Simulation summary

V3GaO6 (space group R3) by GGA-PBEsol -> net magnetic moment 0.6 μB/atom
ZrO₂ (space group P4₂/nmc, No. 137) by r²SCAN -> calculated smallest direct gap 4.680 eV; vs experimental value: ZrO2 (tetragonal, P42/nmc): smallest direct gap 5.87 eV (film, nanostructure, 5 nm layers in Al2O3 nanolaminate, Al2O3 absorption subtracted, optical transmission and reflection)
MgZn3Se3Te (space group R3m) by PET-MAD-S 1.6 (machine-learned potential) (remark: without LO-TO splitting) -> highest zone-center phonon frequency 302 cm-1
TiCs₂Br₅I (space group I4mm, No. 107), (110) plane strained biaxially by -1% by GGA-PBEsol (remark: doubtful) -> mean electronic relative permittivity 4.559, long-wavelength refractive index (mean over directions) 2.135
Ge₂Sn (space group I4̄m2, No. 119) by GGA-PBEsol -> lowest optical phonon at the zone centre (negative if imaginary) 49.00 cm⁻¹, mean lattice thermal conductivity at 300 K 20.35 W/(m K), lattice thermal conductivity across the c axis at 300 K 21.47 W/(m K), lattice thermal conductivity along the c axis at 300 K 18.12 W/(m K), mean lattice thermal conductivity at 300 K with a single isotope of each element 22.00 W/(m K)
CeMg2Si2-type Pd₂BaAs₂ by r²SCAN -> lowest optical phonon at the zone centre (negative if imaginary) 74.67 cm⁻¹, resistivity from phonons at 300 K (in the basal plane) 21.69 μΩ cm, resistivity from phonons at 300 K (along c) 48.39 μΩ cm, electron-phonon coupling constant λ 0.422, electrons' mean free path at 300 K 9.282 nm
Nb₂PdS₄Se₂ (space group C2/m, No. 12), [010] axis strained uniaxially by -1% by vdW-DF-cx -> density of states within about 0.2 eV of the Fermi level 0.173 states/eV per atom
KF₂ (space group I4/mmm, No. 139) by r²SCAN -> highest zone-centre vibration of the computed cell 432.8 cm⁻¹
CdMg₂O₃ (space group P4₂/mmc, No. 131) by DFT-LDA -> calculated band gap 1.4 eV
gurimite (V₂Ba₃O₈), [11̄00] axis strained uniaxially by +1.5% by r2SCAN+D3(BJ)-ATM+SOC -> volume 16 Å³/atom; vs experimental value: unstrained V2Ba3O8 (R-3m): volume 15.79 Å³/atom (diffraction)
Zr4ZnSnC2 (space group P-6m2) by MACE-MPA-0 (machine-learned potential) -> bulk modulus 119 GPa
Ca₃Se₂Te (space group P3̄m1, No. 164), at 3 GPa by r²SCAN -> volume 27 Å³/atom